In experiments on PbS0.5Se0.5 (alloy, Fm-3m), the band gap is 0.33 eV (300 K). Calculations on Pb2SeS (C2/m) with DD-PBE0 yield a theoretical band gap of 0.64 eV.

With r2SCAN meta-GGA, we obtain for CrRh2Sn intermetallic (I4/mmm) (+2% [110] uniaxial strain) a density of states within about 0.4 eV of the Fermi level of 0.551 states/eV per atom, a highest zone-centre vibration of the computed cell of 241.7 cm⁻¹, a largest spin moment on one atom of 3.269 μB, an energy relative to the unstrained cell of 4.142 meV/atom and a uniaxial stress, positive in tension of 3.968 GPa.

With DFT (PBEsol), we obtain for Bi5Ga4In2P (P3m1) (remark: without LO-TO splitting) a highest zone-center phonon of 313 cm⁻¹.

Calculations on Mg2Y3Zn intermetallic (P-3m1) with r2SCAN-L yield a formation energy of -0.18 eV per atom.

Calculations on VCrNi8 intermetallic (P4/m) (+1.2% equibiaxial strain in (001)) with r2SCAN meta-GGA yield a volume of 10.7 Å³ per atom.

With HSE06 hybrid DFT, we obtain for Au2AgIn2Sn intermetallic (P-4m2) (-1.5% equibiaxial strain in (001)) a density of states within about 0.2 eV of the Fermi level of 0.275 states/eV per atom and a mean in-plane stress, positive in tension of -1.020 GPa.

With SevenNet-l3i5 (machine-learned potential), we obtain for indium gallium aluminum antimonide (InGa2AlSb4) (P-42m) (+2% equibiaxial strain in (001)) an energy relative to the unstrained cell of 3.725 meV/atom and a mean in-plane stress, positive in tension of 0.944 GPa.

With HSE06 hybrid DFT, we obtain for magnesium mercury zinc telluride (MgHg2Zn3Te6) (P3m1) a volume of 31.9 Å³ per atom.